DFT results

- Cs2SnS3 (C2/m): r²SCANh calculated Eg (direct) 3.52 eV, calculated fundamental gap including spin–orbit effects 3.52 eV, mass density 3.58 g/cm³, energy relative to competing phases -33 meV per atom
- rhombohedral TiNiF6 (R-3): r²SCAN+U calculated Eg (direct) 4.13 eV
- orthorhombic OsAsTe (Fdd2): HSE06 calculated Eg (direct) 2.00 eV
- CaZn2N2 (P-3m1): HSE06 calculated Eg (direct) 1.89 eV; vs measured: band gap = 1.9 eV (crystalline CaZn2N2, powder, 300 K, optical absorption)